Computed values

Compound & Space group & System & Theory & Mean atomic volume [Å3/atom] & lab value \\
\hline
trigonal InGaSb2 & P3m1 & - & PET-OMat-S (machine-learned potential) & 33.4 & - \\
Ga7AlN2Sb6 & R3m & - & MACE-MPA-0 (machine-learned potential) & 25.1 & - \\
trigonal PbSi7C8 & P3m1 & - & GFN1-xTB (tight binding) & 11.9 & - \\
trigonal MoCrN2 & P3m1 & - & PBE & 9.2 & - \\
K4SnS4 & P-43m & -1.5% biaxial strain in the (001) plane & PBEsol+D3(BJ) & 27.3 & - \\
rhombohedral Mn3PO7 & R3m & - & r2SCAN & 11.6 & - \\
layered NiLiO2 & - & +3.6% biaxial strain parallel to (0001) & SevenNet-0 (machine-learned potential) & 9.1 & - \\
tetragonal Cs3BrI2 & P4/mmm & - & PBEsol & 43.3 & - \\
Eu2Au12As6P & P-3 & - & PBE+U & 20.9 & - \\
orthorhombic NiPt2Ge2 & Amm2 & at p = 5 GPa & PET-OMAD-S (machine-learned potential) & 14.5 & - \\
trigonal Al2EuSi2 & P-3m1 & - & PET-OMat-S (machine-learned potential) & 21.5 & volume 21.98 Å³/atom (293 K, diffraction) \\
rhombohedral Ti2N & R-3m & - & PBEsol & 12.2 & Ti2N (I41/amd): volume 12.58 Å³/atom (diffraction) \\
Pt & Fm-3m & - & rSCAN & 15.4 & volume 15.08 Å³/atom (diffraction) \\
theta-Ni2Si & P6_3/mmc & - & GFN1-xTB (tight binding) & 12.7 & volume 10.51 Å³/atom (diffraction) \\
WGeSiO6 & P2 & - & PBE & 16.5 & - \\
tetragonal Al4P2AsSb & P-42m & -2.4% uniaxial strain parallel to [110] & PBE & 23.4 & - \\
tetragonal TiHfSr3O7 & I4mm & - & PBEsol & 13.7 & - \\
rhombohedral InNaO2 & R-3m & - & MACE-MPA-0+D3(BJ) (machine-learned potential) & 15.5 & - \\
rhombohedral Bi2Sc2Te3 & R-3m & - & rev-vdW-DF2 & 31.9 & - \\
tetragonal Pb5Se4Te & I-4m2 & - & PBEsol & 40.4 & - \\
tetragonal Ti2CoNaO6 & P4mm & - & PBE+U & 13.6 & - \\
trigonal Ga4Al4Sb5As3 & P3m1 & - & PBE & 27.6 & - \\
monoclinic SnSi2O6 & C2 & - & rigid-ion Morse (force field) & 14.8 & - \\
4H-SiC & P6_3mc & - & Vashishta (force field) & 10.3 & SiC (27-layer polytype, R3m): volume 10.34 Å³/atom (diffraction) \\